DFT results

Ag2NiAl3 (P4/mmm) | HSE06 (remark: without LO-TO splitting) | highest zone-center phonon frequency 333 cm-1
PbAg2Br4 (C2/m), -0.75% biaxial strain in the (010) plane | HSE06 (remark: without LO-TO splitting) | highest zone-center phonon frequency 152 cm-1
Hf3SnO8 (I-42m), +1.2% biaxial strain in the (001) plane | r2SCAN (remark: without LO-TO splitting) | highest zone-center phonon frequency 709 cm-1
GaLi2 (Cmcm), +2% uniaxial strain along [010] | PET-MAD-S 1.6 (machine-learned potential) (remark: without LO-TO splitting) | highest zone-center phonon frequency 408 cm-1
CuAl2-type NiTa2, +3% biaxial strain in the (001) plane, other dimensions held | PET-MAD-S 1.6 (machine-learned potential) (remark: without LO-TO splitting) | highest zone-center phonon frequency 305 cm-1
KInO2 (P63/mmc), -1% biaxial strain in the (11-20) plane | LDA (remark: without LO-TO splitting) | highest zone-center phonon frequency 523 cm-1
Sn2CdPb3Te6 (Amm2) | MACE-MPA-0 (machine-learned potential) (remark: without LO-TO splitting) | highest zone-center phonon frequency 105 cm-1
In2CF2 (P-3m1) | PBEsol (remark: without LO-TO splitting) | highest zone-center phonon frequency 455 cm-1
HRhS2 (Pmn21), -2% biaxial strain in the (010) plane | HSE06+D3 (remark: without LO-TO splitting) | highest zone-center phonon frequency 2672 cm-1
Ru3ZrC (Pm-3m) | HSE06 (remark: without LO-TO splitting) | highest zone-center phonon frequency 530 cm-1
InGaTe2 (P3m1), +2.4% biaxial strain in the (0001) plane | PET-OMat-S+D3(BJ) (machine-learned potential) (remark: without LO-TO splitting) | highest zone-center phonon frequency 232 cm-1
Cd3PCl3 (Pm) | HSE06 (remark: without LO-TO splitting) | highest zone-center phonon frequency 352 cm-1
BiSb3Se6 (Cm) | PET-OMAD-S+D3(BJ) (machine-learned potential) (remark: without LO-TO splitting) | highest zone-center phonon frequency 206 cm-1
CrTa3 (P4/mmm), +1% biaxial strain in the (100) plane | PBEsol (remark: without LO-TO splitting) | highest zone-center phonon frequency 254 cm-1
Ag2InGaTe4 (I-4), at 8 GPa | r2SCAN (remark: without LO-TO splitting) | highest zone-center phonon frequency 238 cm-1
SnSe (P3m1), +2.4% biaxial strain in the (0001) plane | LDA (remark: doubtful: it relaxed to a cell whose proportions differ from the given one's by over 8%; without LO-TO splitting) | highest zone-center phonon frequency 142 cm-1
CAl4Cl6O (R3m) | r2SCAN+D3(BJ) (remark: without LO-TO splitting) | highest zone-center phonon frequency 2120 cm-1
1T-TaS2 (P-3m1), +3.6% uniaxial strain along [11-20] | r2SCAN+D3(BJ) (remark: without LO-TO splitting) | highest zone-center phonon frequency 376 cm-1; vs experiment: unstrained TaS2 (2H, P63/mmc): highest zone-centre phonon 404 cm⁻¹ (single crystal, 300 K, Raman spectroscopy)
ordered Ta0.5Nb0.5Mo3 (P4/mmm), +1% biaxial strain in the (100) plane | PBEsol (remark: without LO-TO splitting) | highest zone-center phonon frequency 260 cm-1
NbLaCa2O6 (R3), -2% biaxial strain in the (0001) plane | PBEsol (remark: without LO-TO splitting) | highest zone-center phonon frequency 727 cm-1
TiTa2Mg (P4/mmm) | PBEsol (remark: without LO-TO splitting) | highest zone-center phonon frequency 250 cm-1
CrWNb4 (P4/mmm) | HSE06 (remark: without LO-TO splitting) | highest zone-center phonon frequency 275 cm-1
full-Heusler GaMnCo2, +2% biaxial strain in the (111) plane | PBEsol (remark: without LO-TO splitting) | highest zone-center phonon frequency 275 cm-1; vs experiment: GaMnCo2 (Fm-3m): highest zone-centre phonon 260 cm⁻¹ (film, room-temperature infrared reflectance and transmittance)
ScLa2Y (I-4m2) | PET-MAD-S 1.6 (machine-learned potential) (remark: without LO-TO splitting) | highest zone-center phonon frequency 141 cm-1